{"formula": "Hf4Ru3Ir", "case": "(100)-oriented slab, approx. thickness: 11 Å, orientation: {110} (parent cubic basis)", "xc": "r2SCAN meta-GGA", "work function [eV]": 4.44}
{"formula": "Ti3MoC2N2", "sg": "C2, monoclinic", "xc": "r2SCAN meta-GGA", "density of states within about 0.4 eV of the Fermi level [states/eV per atom]": 0.357}
{"formula": "Pb3Hg3SeS5", "sg": "Cm", "xc": "PET-OMAD-S (machine-learned potential)", "elastic Debye temperature [K]": 113.0}
{"formula": "lithium oxide (Li2O)", "sg": "P42/mnm, tetragonal", "case": "(001) slab, slab thickness = 12.2 Å", "xc": "TASK", "ionization potential [eV]": 4.86}
{"formula": "PdSnF6", "sg": "P-31c, trigonal", "xc": "PBEsol+DMFT", "largest lasting moment of a d shell in the paramagnet [μB]": 1.852, "largest instantaneous moment of a d shell [μB]": 1.889}
{"formula": "BaPtZn3", "sg": "Cmc21, orthorhombic", "case": "(010) slab, slab thickness = 18.0 Å", "xc": "DFT (PBEsol)", "remark": "doubtful: the cells may differ in a second way, such as a distortion that only some of them made, so their differences needn't come from the stated change", "surface energy [J/m2]": 0.61}
{"formula": "NbRu2Pt", "sg": "P4/mmm, tetragonal", "case": "neutral platinum-on-niobium antisite (Pt_Nb), 32-atom cell, μ_i = μ_i(pure element)", "xc": "r2SCAN meta-GGA", "formation energy [eV]": 2.62}
{"formula": "Tl2HgSiSe4", "sg": "I-42m, tetragonal", "case": "neutral mercury-site vacancy (V_Hg), supercell size: 32 atoms", "xc": "r2SCAN meta-GGA", "mean outward shift of the defect site's first shell of neighbours [Å]": 0.038, "largest shift of a host atom [Å]": 0.632}
{"formula": "L12 Pt3Sn", "sg": "Pm-3m, cubic", "case": "silver replacing tin (Ag_Sn), 1 of 8 replaced", "xc": "HSE06 hybrid DFT", "density of states within about 0.4 eV of the Fermi level [states/eV per atom]": 0.379}
{"formula": "Rh6CoPt2", "sg": "C2/m, monoclinic", "case": "(100) slab, slab thickness = 10.8 Å", "xc": "DFT (PBEsol)", "surface energy [J/m2]": 2.93}
{"formula": "CoSn4", "sg": "I41/acd, tetragonal", "case": "(001) slab, slab thickness = 11.5 Å", "xc": "r2SCAN meta-GGA", "work function [eV]": 4.48}
{"formula": "MnCu2In", "sg": "Fm-3m, cubic", "case": "(110) slab, slab thickness = 4.3 Å", "xc": "DFT (PBEsol)", "surface energy [J/m2]": 1.31}
{"formula": "Sr2YS3", "sg": "P-3m1, trigonal", "case": "neutral sulfur-site vacancy (V_S) (next to 6 Sr), supercell size: 24 atoms", "xc": "DFT (PBEsol)", "density of states within about 0.4 eV of the Fermi level [states/eV per atom]": 0.329}
{"formula": "WZnAl2", "sg": "I-4m2, tetragonal", "case": "(100) slab, slab thickness = 7.4 Å", "xc": "HSE06 hybrid DFT", "work function [eV]": 4.18}
{"formula": "Ca2MnI6", "case": "sulfur replacing iodine (S_I) in a sheet, 1 of 24 replaced", "xc": "HSEsol", "electron affinity [eV]": 5.71}
{"formula": "Sr2RuH6", "sg": "Fm-3m, cubic", "experiment": "a = 7.6 Å (diffraction), density 4.25 g/cm³ (fluorite-type metal lattice)", "xc": "HSE06 hybrid DFT", "lattice constant a [Å]": 7.580, "density [g/cm³]": 4.307, "mean distance to the nearest neighbour [Å]": 1.931, "shortest distance between two atoms [Å]": 1.716}
{"formula": "Ni6SiS2", "sg": "I4mm, tetragonal", "case": "(100) slab, slab thickness = 6.9 Å", "xc": "SG4", "remark": "doubtful: it includes the strain energy of another functional's geometry", "surface energy [J/m2]": 1.42}
{"formula": "La4InCl5", "sg": "C2/m, monoclinic", "case": "neutral lanthanum-site vacancy (V_La) (next to 5 Cl and 1 In), supercell size: 30 atoms", "xc": "r2SCAN meta-GGA", "density of states within about 0.4 eV of the Fermi level [states/eV per atom]": 0.535}
{"formula": "La2PbI2", "sg": "P-3m1, trigonal", "case": "ultrathin sheet, 3 ML", "xc": "r2SCAN+D3(BJ)", "mean distance to the nearest neighbour [Å]": 3.272, "height between the outermost atoms [Å]": 29.21, "mean spacing of the layers [Å]": 10.84}
{"formula": "Co2AgAl3", "sg": "P4/mmm, tetragonal", "case": "(110) slab, slab thickness = 6.0 Å", "xc": "DFT-LDA", "density of states within about 0.2 eV of the Fermi level [states/eV per atom]": 0.777}
{"formula": "BiSb3S6", "sg": "P21/m, monoclinic", "xc": "MACE-MPA-0 (machine-learned potential)", "formation energy [eV/atom]": -0.27}
{"formula": "CuBiMo2O8", "sg": "P1, triclinic", "case": "neutral bismuth-on-molybdenum antisite (Bi_Mo) (5-fold site), 36-atom cell, μ_i = μ_i(pure element)", "xc": "r2SCAN meta-GGA", "remark": "doubtful", "formation energy [eV]": 4.11}
{"formula": "HfZr2NbN4", "sg": "R3m, rhombohedral", "xc": "HSE06 hybrid DFT", "density of states within about 0.2 eV of the Fermi level [states/eV per atom]": 0.281}
{"formula": "Ta4AlGe", "sg": "I422, tetragonal", "case": "bismuth replacing germanium (Bi_Ge), 1 of 4 replaced", "xc": "r2SCAN meta-GGA", "density of states within about 0.4 eV of the Fermi level [states/eV per atom]": 0.581}
{"formula": "BaSrPBr", "sg": "R3m, rhombohedral", "case": "(11-20) slab, slab thickness = 9.0 Å", "xc": "r2SCAN meta-GGA", "ionization potential [eV]": 3.26}
{"formula": "tetraarsenic triselenide (As4Se3)", "sg": "R-3m, rhombohedral", "case": "silicon replacing arsenic (Si_As) (3-fold site), 1 of 28 replaced", "xc": "rVV10", "calculated gap between filled and empty levels [eV]": 0.000}
{"formula": "U2Co2Sn", "sg": "P4/mbm", "xc": "r2SCAN+SOC", "remark": "doubtful", "magnetic moment [μB/atom]": 0.46}
{"formula": "Mg5Ag4Zn", "sg": "P4/mmm", "xc": "PET-OMat-S (machine-learned potential)", "formation energy [eV/atom]": -0.22}
{"formula": "Cu2SiSe4", "sg": "I-42m, tetragonal", "case": "(101) slab, slab thickness = 14.2 Å", "xc": "HSE06 hybrid DFT", "work function [eV]": 5.89}
{"formula": "Hf3Cu2Al7", "sg": "R-3m, rhombohedral", "xc": "r2SCAN+SOC", "density of states within about 0.4 eV of the Fermi level [states/eV per atom]": 0.328}
{"formula": "A15 V3Pd", "case": "iron replacing palladium (Fe_Pd), 1 of 8 replaced", "xc": "HISS", "density of states within about 0.4 eV of the Fermi level [states/eV per atom]": 0.689}
{"formula": "Ta2CrFe", "sg": "Fm-3m, cubic", "case": "copper replacing iron (Cu_Fe), 1 of 8 replaced", "xc": "DFT (PBEsol)", "substitution energy [eV]": 1.10}